First-principles data

Within DFT (PBEsol), PtNi7Ge2Si6 (Pm) (-1.2% biaxial strain in the (010) plane) is found to have a volume of 12.5 Å³ per atom.
Within PBE+D3(BJ), PtTiSe₄ (P2/m) (at 8 GPa) is found to have a volume of 18.4 Å³ per atom.
Within DFT (PBEsol), In₃As₂Sb (P3m1) is found to have a volume of 30.3 Å³ per atom.
Within MACE-MPA-0 (machine-learned potential), TiTa3Co8 (P3m1) (+0.75% uniaxial strain along [0001]) is found to have a volume of 12.7 Å³ per atom.
B2 InSb was studied in DFT-LDA, where its volume equals 25.1 Å³ per atom. As measured, InSb (F-43m) has a volume of 33.85 Å³/atom (diffraction).
diamond-structure Pb (Fd3̄m) was studied in DFT (PBEsol), where its volume equals 41.0 Å³ per atom. Experimentally, Pb (Fm-3m) has a volume of 30.32 Å³/atom (diffraction).
Within MACE-MPA-0 (machine-learned potential), Pd₄PtFe₃ (P4/mmm) is found to have a volume of 14.5 Å³ per atom.
Within DFT (PBEsol), Ta2W (Fmmm) (-0.75% uniaxial strain along [100]) is found to have a volume of 16.8 Å³ per atom.
Within PET-OMat-S (machine-learned potential), layered NiLiO₂ is found to have a volume of 8.7 Å³ per atom.
Within r2SCAN meta-GGA, VTiW₂O₈ (Cm) is found to have a volume of 11.2 Å³ per atom.
Within MACE-MPA-0 (machine-learned potential), Ni₄CoMn₃ (Cmmm) (remark: doubtful: it relaxed to a cell whose proportions differ from the given one's by over 8%) is found to have a volume of 11.7 Å³ per atom.
cubic SnSrO₃ was studied in DFT (PBEsol), where its volume equals 13.3 Å³ per atom. Experiment gives SnSrO3 (Pnma) a volume of 13.13 Å³/atom (diffraction).